{"compound": "orthorhombic Ca2Cu5Al5", "space_group": "Pmmm", "method": "r2SCAN", "bulk resistivity at room temperature [μΩ·cm]": 13.0}
{"compound": "hexagonal YHg3", "space_group": "P6_3/mmc", "method": "r2SCAN", "bulk resistivity at room temperature [μΩ·cm]": 27.0}
{"compound": "hexagonal LaRu3B2", "space_group": "P6/mmm", "method": "r2SCAN", "bulk resistivity at room temperature [μΩ·cm]": 37.0}
{"compound": "orthorhombic ZrIrSi", "space_group": "Pnma", "method": "PBEsol+SOC", "bulk resistivity at room temperature [μΩ·cm]": 91.0}
{"compound": "L12 HfAl3", "lab value": "HfAl3 (I4/mmm): resistivity 16.8 μΩ cm (293 K)", "method": "r2SCAN", "bulk resistivity at room temperature [μΩ·cm]": 8.2}
{"compound": "orthorhombic NdNiGa", "space_group": "Pnma", "method": "r2SCAN", "bulk resistivity at room temperature [μΩ·cm]": 83.0}
{"compound": "monoclinic Sc6S5", "space_group": "C2/m", "method": "r2SCAN", "bulk resistivity at room temperature [μΩ·cm]": 64.0}
{"compound": "cubic CoNi3Si8", "space_group": "Pm-3m", "method": "r2SCAN", "bulk resistivity at room temperature [μΩ·cm]": 7.9}
{"compound": "tetragonal PrNi2B2C", "space_group": "I4/mmm", "lab value": "resistivity 33 μΩ cm (single crystal, in the basal plane, 295 K, dc four-probe)", "method": "r2SCAN", "bulk resistivity at room temperature [μΩ·cm]": 16.0}
{"compound": "hexagonal SrPd3Ag2", "space_group": "P6/mmm", "method": "r2SCAN", "bulk resistivity at room temperature [μΩ·cm]": 11.0}
{"compound": "Hf2Au", "space_group": "I4/mmm", "method": "r2SCAN", "bulk resistivity at room temperature [μΩ·cm]": 21.0}
{"compound": "orthorhombic HoVB4", "space_group": "Pbam", "method": "PBEsol", "bulk resistivity at room temperature [μΩ·cm]": 40.0}
{"compound": "half-Heusler MgCuSb", "space_group": "F-43m", "method": "r2SCAN", "bulk resistivity at room temperature [μΩ·cm]": 26.0}
{"compound": "Pt5TlSi", "space_group": "P4/mmm", "method": "PBEsol+SOC", "bulk resistivity at room temperature [μΩ·cm]": 27.0}
{"compound": "cubic Ti8ON7", "space_group": "Fm-3m", "method": "r2SCAN", "bulk resistivity at room temperature [μΩ·cm]": 32.0}
{"compound": "rhombohedral Er2Rh3Si", "space_group": "R-3m", "method": "r2SCAN", "bulk resistivity at room temperature [μΩ·cm]": 25.0}